First-principles data

GaSeS (space group Pmna) by HSE -> electron effective mass m* 0.53 m₀
niobium tin platinum telluride (NbSnPtTe₆) (space group R3) by r2SCAN+rVV10 -> V/N 29.2 A^3/atom
barium manganese indium oxide (BaMn₄InO₇) (space group F4̄3m) by r²SCAN -> net magnetic moment μ 1.46 μB/atom
Co₃Ag₂Cu₂ intermetallic (space group Cm), P = 10 GPa by GGA-PBEsol -> longest Cu bond length in the first coordination shell 3.383 Å, (V − V0)/V0 -5.407 %
CdCrRh₄Ga₂ intermetallic (space group P4/mmm) by r²SCAN -> θD from elastic constants 376.7 K
HfSnS₃Se (space group Cm), -1.6% uniaxial strain parallel to [010] by HSE06+D3(BJ) (remark: doubtful) -> calculated Eg 0.43 eV
manganese ruthenium gold antimonide (Mn₂RuAuSb₂) (space group P4̄m2) by PBEsol+SOC -> net magnetic moment μ 1.18 μB/atom
AgNi₆Au intermetallic (space group P4/mmm) by PET-OMat-S (machine-learned potential) -> C44 96.09 GPa, VRH Poisson's ratio 0.330, vL (polycrystal) 4.940 km s⁻¹, isotropic aggregate VS 2.489 km s⁻¹, θD from elastic constants 358.3 K
Fe₅Pt₃ intermetallic (space group I4/mmm) by MACE-MPA-0 (machine-learned potential) -> V/N 13.6 A^3/atom
UPt2In (space group I4/mmm), +2% biaxial strain in the (001) plane by GGA-PBEsol -> average DOS within approximately ±0.4 eV of the Fermi level 1.676 states/eV per atom, maximum spin magnetic moment on a single atom 1.484 μB, ΔE vs. the undeformed cell 8.772 meV/atom, half-trace of the in-plane stress tensor (compression negative) 3.582 GPa
CoPt3 (space group Pmmn) by LDA -> average DOS within approximately ±0.2 eV of the Fermi level 1.428 states/eV per atom, spin polarization around the Fermi energy -37.80 %, maximum spin magnetic moment on a single atom 1.888 μB; vs measured: CoPt3 (L1_2 ordered, Pm-3m): ordered moment 1.64 μB (for Co, bulk, chemically ordered, polarized neutron scattering)
cesium potassium silver antimonide (Cs₃K₂AgSb₂) (space group R3̄m) by r²SCAN (remark: doubtful) -> harmonic mean of the directional hole effective masses 1.218 m₀
HfSnSe₂Te₂ (space group Cm), cell parameters taken from HfTiSe₂Te₂ by HISS -> calculated Eg 0.00 eV
praseodymium iridium silicide (PrIrSi) (space group P4/nmm) by PET-OMat-S (machine-learned potential) -> B0 70 GPa
ordered Ta₀.₅Nb₀.₅WCo₄ (space group P3m1), -4.5% uniaxial strain parallel to [11̄00] by HISS+SOC -> average DOS within approximately ±0.4 eV of the Fermi level 0.600 states/eV per atom
Ni₃In₂ intermetallic (space group P3̄m1) by WC -> heat of formation -0.04 eV/atom
Ga2Al4AsBi5 (space group P3m1), on the lattice of Ga2Al4AsSb5 by r²SCAN -> C44 24.37 GPa, VRH Poisson's ratio 0.318, vL (polycrystal) 3.911 km s⁻¹, isotropic aggregate VS 2.022 km s⁻¹, θD from elastic constants 221.5 K
La₄Y₂Si₃Se₃ (space group C2/m) by HSE -> calculated Eg 0.00 eV
TiAl₈ intermetallic (space group I4/mmm) by HSE -> lowest q = 0 optical phonon frequency ν_opt (minus sign if imaginary) 120.6 cm-1
Cu₃Ag₂Sn intermetallic (space group Amm2) by r²SCAN -> longest Cu bond length in the first coordination shell 3.018 Å
AsS (space group C2/c) by LDA -> V/N 22.4 A^3/atom; vs measured: volume 25.21 Å³/atom (diffraction)
B2 MnPd (space group Pm-3m) by r2SCAN+SOC (remark: not the ground state) -> average DOS within approximately ±0.2 eV of the Fermi level 0.509 states/eV per atom, maximum spin magnetic moment on a single atom 4.101 μB, magnitude of the largest atomic orbital magnetic moment 0.024 μB; vs measured: MnPd (P4/mmm): ordered moment 4.4 μB (for Mn, neutron diffraction)
Hf₂N₂O (space group C2/m) by r²SCAN -> harmonic mean of the directional hole effective masses 0.946 m₀
Hf₄NbC₃N₂ (space group R3̄m) by r²SCAN -> mass per unit volume 12.22 g/cm³, average nearest-neighbor distance ⟨dNN⟩ 2.265 Å, lattice parameter a 3.225 Å, c 39.42 Å, mean Hf-site bond distance (CN = 6) 2.280 Å
WSe3O12 (space group C2), +1% uniaxial strain along [001] by HSE -> calculated direct gap Eg,dir 1.591 eV, ΔE vs. the undeformed cell 0.684 meV/atom, uniaxial tensile stress (negative in compression) 2.686 GPa
Ti3C2Si (space group P63/mmc), at 6 GPa by GGA-PBEsol -> V/N 11.4 A^3/atom; vs measured: Ti3C2Si (P63/mmc) at ambient pressure: volume 12.06 Å³/atom (diffraction)
Ti4RuZn (space group P4/mmm) by WC -> average DOS within approximately ±0.2 eV of the Fermi level 0.726 states/eV per atom
Mg5BeSSe5 (space group R3) by RS-DDH -> calculated direct gap Eg,dir 4.287 eV
SrNbNO2 (space group P4/mmm) by PET-MAD-S 1.6 (machine-learned potential) -> V/N 13.2 A^3/atom
Ru₃CoPtNi intermetallic (space group P4mm) by WC -> average DOS within approximately ±0.2 eV of the Fermi level 1.343 states/eV per atom, spin polarization around the Fermi energy -3.42 %, maximum spin magnetic moment on a single atom 0.905 μB
Ni3PtAg5 (space group Imm2), spins ferromagnetic by HSE -> net magnetic moment μ 0.33 μB/atom
wurtzite InN (space group P63mc) by r²SCAN -> V/N 15.6 A^3/atom; vs measured: volume 15.39 Å³/atom (diffraction)